CdCu4In (space group F-43m); r²SCAN; density ρ: 9.173 g/cm^3; average distance from each atom to its closest neighbor: 2.630 Å; unit-cell edge length a: 7.038 Å; average Cd-site bond length (16 nearest neighbors): 2.950 Å
LiBeP (space group P63/mmc); r²SCAN; density ρ: 1.850 g/cm^3; average distance from each atom to its closest neighbor: 2.325 Å; unit-cell edge length a: 3.619 Å; average Li-site bond length (12 nearest neighbors): 2.795 Å [experiment: LiBeP (anti-PbFCl type, P4/nmm): density 1.98 g/cm³]
BaNiS3 (space group P63/mmc, no. 194); PBEsol; density ρ: 4.740 g/cm^3; average distance from each atom to its closest neighbor: 2.459 Å; unit-cell edge length a: 6.450 Å; lattice constant c: 5.683 Å; average S-site bond length (2 nearest neighbors): 2.267 Å
MgO4 (space group P2/m, no. 10); r²SCAN; density ρ: 2.618 g/cm^3; average distance from each atom to its closest neighbor: 1.518 Å; unit-cell edge length a: 2.893 Å; lattice parameter b: 2.805 Å; average Mg-site bond length (10 nearest neighbors): 2.285 Å
Sr2NiF6 (space group P-3m1, no. 164); HSE06; density ρ: 5.006 g/cm^3; average distance from each atom to its closest neighbor: 2.125 Å; unit-cell edge length a: 5.650 Å; lattice constant c: 4.175 Å; average Sr-site bond length (12 nearest neighbors): 2.709 Å
AgInPb5 (space group P4/mmm); r²SCAN; density ρ: 9.950 g/cm^3; average distance from each atom to its closest neighbor: 3.286 Å; unit-cell edge length a: 4.793 Å; lattice constant c: 9.143 Å; average distance from the Pb site to the atoms in its nearest-neighbour shell: 3.362 Å
URhAl (space group P-62m); PBEsol; density ρ: 11.37 g/cm^3; average distance from each atom to its closest neighbor: 2.694 Å; unit-cell edge length a: 6.709 Å; lattice constant c: 4.135 Å; average Al-site bond length (4 nearest neighbors): 2.615 Å [experiment: a = 6.965 Å]
BaPdS2O (space group Cmcm); r²SCAN; density ρ: 5.293 g/cm^3; average distance from each atom to its closest neighbor: 2.288 Å; unit-cell edge length a: 5.353 Å; lattice parameter b: 12.37 Å; lattice constant c: 6.139 Å; average Ba-site bond length (2 nearest neighbors): 2.727 Å